Simulation summary

* ordered WS$_{1.25}$Se$_{0.75}$ (space group Pm, #6): rVV10 (remark: without LO-TO splitting) highest-frequency Γ mode without LO–TO splitting 417 cm^-1
* ZnTlAlSe$_3$Te (space group P1, #1): PET-MAD-S 1.6 (machine-learned potential) mean atomic volume 28 Å3/atom
* Sc$_2$TaTi$_3$Fe$_6$ (space group I4mm, #107): PBEsol polycrystalline longitudinal elastic wave velocity v$_l$ 6.285 km s⁻¹, transverse wave speed c$_T$ in a polycrystalline solid 3.425 km s⁻¹, Debye temperature Θ$_D$ from the average sound velocity 480.3 K
* BaAgGe3 (space group I4mm): PBEsol minimum optical phonon frequency ω$_{min}$ at the Γ point (imaginary modes negative) 80.84 cm^-1, basal-plane resistivity due to electron-phonon scattering at 300 K 11.68 μΩ-cm, c-axis electron-phonon resistivity at 300 K 81.64 μΩ-cm, EPC constant λ 0.326, 300 K electron mean free path 12.64 nm
* InN (space group F-43m): SevenNet-l3i5 (machine-learned potential) (remark: without LO-TO splitting) highest-frequency Γ mode without LO–TO splitting 430 cm^-1; vs observed: InN (F-43m): highest zone-centre phonon 457 cm⁻¹ (film, Raman scattering)
* VP$_4$ (space group C2/c, #15), -2.4% (100) biaxial strain, out-of-plane dimension fixed: PBEsol D(E) averaged from about 0.2 eV below to about 0.2 eV above E$_F$ 0.421 states/eV per atom, ΔE vs. the undeformed cell 16.38 meV per atom, mean in-plane stress σ$_∥$ (positive = tensile) -7.582 GPa
* Ni$_4$Ag (space group R-3m, #166): PBEsol bulk elastic modulus 194 GPa
* Au2Al3 (space group P-3m1): r2SCAN mean atomic volume 18 Å3/atom
* Li2MgCl2Br2 (space group Cmmm): HSE06 (remark: without LO-TO splitting) highest-frequency Γ mode without LO–TO splitting 347 cm^-1
* Bi2ScAlO6 (space group R3): N12 mean electronic dielectric constant ε$_∞$ 5.783, isotropically averaged refractive index n(λ → ∞) 2.405, n$_e$ − n$_o$ -0.071
* CaRuCdH$_6$ (space group Cm, #8), using the BaRuCdH$_6$ cell parameters: r2SCAN (remark: without LO-TO splitting) highest-frequency Γ mode without LO–TO splitting 1852 cm^-1
* La$_2$PtGe$_3$ (space group Imm2, #44): PBEsol Debye temperature Θ$_D$ from the average sound velocity 240.8 K
* LiAuH$_2$ (space group R-3m, #166), uniaxial strain ε = -3% along [11-20]: MACE-MPA-0 (machine-learned potential) minimum optical phonon frequency ω$_{min}$ at the Γ point (imaginary modes negative) 215.2 cm^-1
* ordered PbGe$_{0.6}$Si$_{0.4}$ (space group R3m, #160): r2SCAN D$_{calc}$ 7.600 g/cc, average nearest-neighbor distance 2.666 angstrom, cell parameter a 3.713 angstrom, c 71.92 angstrom, ⟨d$_{NN}$⟩ (Pb site, 4-fold coordination) 3.372 angstrom
* CdRhNiPb (space group F-43m): r2SCAN D(E) averaged from about 0.2 eV below to about 0.2 eV above E$_F$ 0.774 states/eV per atom, average band velocity magnitude at E$_F$ 4.509 10⁵ m/s
* KCuTe (space group Cmcm, #63): N12 (remark: doubtful: it includes the strain energy of another functional's geometry) formation energy -0.4 eV per atom
* Cd$_2$HgZn$_3$Se$_6$ (space group P3m1, #156): PBEsol (remark: doubtful: the gap is so narrow that the bands may be inverted) conduction-band effective mass 0.04 m_e
* TaAu$_3$ (space group P4/mmm, #123): PBEsol mean atomic volume 17 Å3/atom
* ordered Rb$_{0.6}$Na$_{0.2}$Li$_{0.2}$I (space group Imm2, #44): HSE06 avg. distance from Na to its 5 NNs 3.097 angstrom
* Al2Si2O7 (space group C2/m): r2SCAN (remark: doubtful) m$_h$* (harmonic average over directions) 1.946 m_e
* ordered CdSe$_{0.25}$S$_{0.5}$Te$_{0.25}$ (space group Pm, #6): Stillinger-Weber (force field) mean atomic volume 28 Å3/atom
* NbSeS$_4$ (space group C2/c, #15): rSCAN (remark: doubtful: it includes the strain energy of another functional's geometry) energy relative to the composition-weighted average of SeS$_2$ and NbS$_2$ in their C2 forms 122.3 meV per atom
* Al3Tl2P3S3 (space group Pm): PBEsol bulk elastic modulus 44 GPa
* CaMgTi$_2$O$_6$ (space group R3, #146): rigid-ion Morse (force field) modulus of rigidity (Hill average) 70.93 GPa, VRH Young's modulus 183.7 GPa, highest Gamma-point phonon wavenumber of the calculated cell 791.9 cm^-1, energy relative to the composition-weighted average of MgTiO$_3$ and CaTiO$_3$ in their R-3 forms 18.16 meV per atom, ν (Hill average) 0.295, polycrystalline longitudinal elastic wave velocity v$_l$ 8.110 km s⁻¹